Q: What does HSE give for tetragonal In2CdF4 (I4/mmm) (on the lattice of In2FeF4)?
A: The calculated E_g^dir is 3.156 eV.

Task: estimate the HSEsol result for TiO2 (P3121) (+0.8% uniaxial strain along [1-100]).
Answer: calculated E_g^dir 5.037 eV
In the lab, unstrained TiO2 (anatase, I41/amd) shows a smallest direct gap of 3.98 eV (experiment quoted from earlier work).

Q: What does LDA give for GeTeO4 (Cmmm) (on the lattice of SnTeO4)?
A: The calculated E_g^dir is 1.039 eV.

Task: estimate the B3LYP result for Ba2CaTi3O9 (P4/mmm) (on the lattice of Ba2SrTi3O9).
Answer: calculated E_g^dir 3.763 eV

Q: What does HSE06@PBE give for Ta2O5 (I4/mmm) (at 6 GPa)?
A: The calculated E_g^dir is 3.581 eV.
In the lab, Ta2O5 (Amm2) at ambient pressure shows a band gap of 4.0 eV (powder, diffuse reflectance).

Task: estimate the HSE06@PBE result for cubic KBaHfNbO6 (F-43m).
Answer: calculated E_g^dir 4.316 eV

Task: estimate the PBE+D3(BJ) result for rhombohedral InGaSe2 (R3m) (on the lattice of InGaS2).
Answer: calculated E_g^dir 0.978 eV

Q: What does r²SCAN give for cubic zirconium oxide (Fm-3m) (on the lattice of CeO2)?
A: The calculated E_g^dir is 3.480 eV.
Measurements on unstrained ZrO2 (monoclinic, P21/c) find a smallest direct gap of 5.3 eV (electron energy loss spectroscopy).

Task: estimate the r²SCAN result for tetragonal Cd2ZnTe3 (I-4m2).
Answer: calculated E_g^dir 1.259 eV

Task: estimate the GGA-PBE result for triclinic ScAlGa6O12 (P1) (+1.5% biaxial strain in the (001) plane).
Answer: calculated E_g^dir 2.445 eV

Task: estimate the PBE+D3(BJ) result for monoclinic Sb4STe5 (Pm) (+1.5% uniaxial strain along [001]).
Answer: calculated E_g^dir 0.274 eV

Q: What does HSE06@PBE give for rutile-type calcium bromide?
A: The calculated E_g^dir is 5.687 eV.

Q: What does r²SCAN give for tetragonal Pb2TiSnO6 (P4/mmm)?
A: The calculated E_g^dir is 2.186 eV.

Task: estimate the HSE06@PBE result for tetragonal strontium hydride bromide (P4/nmm).
Answer: calculated E_g^dir 4.835 eV

Task: estimate the GGA-PBE result for tetragonal Li2SnWO6 (P4/m) (at 10 GPa).
Answer: calculated E_g^dir 2.529 eV

Q: What does PBE+D3(BJ) give for trigonal ZrSn4S8Se2 (P3m1) (+0.5% biaxial strain in the (0001) plane)?
A: The calculated E_g^dir is 1.053 eV.

Task: estimate the GGA-PBE result for rhombohedral Hf2ZrS6 (R-3) (+0.75% biaxial strain in the (0001) plane).
Answer: calculated E_g^dir 1.524 eV

Q: What does HSE give for rock-salt scandium mononitride (Fm-3m) (remark: doubtful: the step to a band edge, which was taken from another method's bands, may not hold here)?
A: The calculated E_g^dir is 1.976 eV.
As measured, ScN (Fm-3m) has a smallest direct gap of 2.1 eV (rock-salt).

Q: What does HSE06@PBE give for orthorhombic hafnium orthosilicate (Cmmm) (on the lattice of HfGeO4)?
A: The calculated E_g^dir is 3.651 eV.

Task: estimate the HSE result for rhombohedral In2Ga2P3As (R3m).
Answer: calculated E_g^dir 0.962 eV

Q: What does HSE06@PBE give for tetragonal cadmium thioaluminate (I-4)?
A: The calculated E_g^dir is 4.147 eV.
Experiment gives it an optical gap of 3.94 eV (assuming a direct transition, at 85 K, from optical transmittance and reflectance, on a single crystal).

Task: estimate the HSE result for orthorhombic ScIn2N3 (Cmc21).
Answer: calculated E_g^dir 2.692 eV

Q: What does GW (G0W0@PBE) give for Cd3SeTe2 (P3m1)?
A: The calculated E_g^dir is 0.985 eV.

Q: What does HSE06@PBE give for WO3 (P4/nmm) (+1% uniaxial strain along [110])?
A: The calculated E_g^dir is 2.193 eV.
When unstrained WO3 (P21/c) is measured, the smallest direct gap is 3.5 eV (direct optical gap, photoelectrochemical).